Compound; Symmetry; Case; Theory; Remark; Result; lab value
Si4O7S2(11-1) surface; C2; -; r2SCAN meta-GGA; -; surface energy 1.25 J/m2; -
La2Pt5B2(102) surface; P4/mmm; -; DFT-LDA; -; surface energy 1.37 J/m2; -
KMg6AlGe3O13(OH)F; P1; -; r2SCAN meta-GGA; -; "density 3.50 g/cm³; energy above competing phases 34 meV/atom; cohesive energy 5.13 eV/atom"; -
Cu3Ge; P63/mmc; -; r2SCAN meta-GGA; -; energy of formation 0.09 eV/atom; -
MgNi4O5; P63/mmc; -; r2SCAN+U; -; bulk modulus 202 GPa; -
MgZnZrSiN4; Pc; -; r2SCAN meta-GGA; -; energy of formation -1.19 eV/atom; -
Co2Sn3Te3; R32; -; HSE06 hybrid DFT; -; theoretical band gap 0.00 eV; -
RhIr3Ge4; Pm; -; r2SCAN meta-GGA; -; "shear modulus 67 GPa; Young's modulus 179 GPa"; -
Ir6BeGa4Al; P4mm; (113) surface; DFT-LDA; -; surface energy 1.96 J/m2; -
GaVF5; C2/c; (001) surface; r2SCAN+U; -; surface energy 0.61 J/m2; -
LiNiSn; P21/m; -; r2SCAN meta-GGA; -; energy of formation -0.28 eV/atom; -
ScTiW2(110) surface; Fm-3m; -; r2SCAN meta-GGA; perhaps lowered by a distortion; surface energy 1.61 J/m2; -
Zr15Ag2Hg2Sb; P42/m; -; r2SCAN+rVV10; -; "shear modulus 60 GPa; Young's modulus 154 GPa"; -
MgNb2O6; C2; -; DFT (PBEsol); -; volume 12.4 Å³/atom; MgNb2O6 (Pbcn): volume 11.31 Å³/atom (diffraction)
Li2InGaTe2Se2; C2; -; HSE06 hybrid DFT; -; theoretical least direct gap 2.58 eV; -
Ba5W4O15; P-3m1; -; r2SCAN+rVV10; -; theoretical band gap 0.00 eV; -
BaLaZr3Ru2SnS; P4/nmm; -; r2SCAN meta-GGA; -; "shear modulus 41 GPa; Young's modulus 106 GPa"; -
Hg6Si2O7; C2/m; -; r2SCAN meta-GGA; -; net moment 0.00 μB/atom; -
Ba2Ru3Ge3; P63/mcm; -; r2SCAN+rVV10; -; volume 26.3 Å³/atom; -
ThCoSi3; I4mm; -; r2SCAN meta-GGA; -; bulk modulus 139 GPa; -
BaRu2As2; Fddd; -; r2SCAN meta-GGA; -; "shear modulus 39 GPa; Young's modulus 105 GPa"; -
KB5C; P31; -; r2SCAN meta-GGA; -; net moment 0.00 μB/atom; -
ZnSnSbP; Cc; -; r2SCAN+rVV10; -; volume 26.3 Å³/atom; -
Sr2HfZrO6; P21/c; -; r2SCAN meta-GGA; -; static permittivity 32.1; -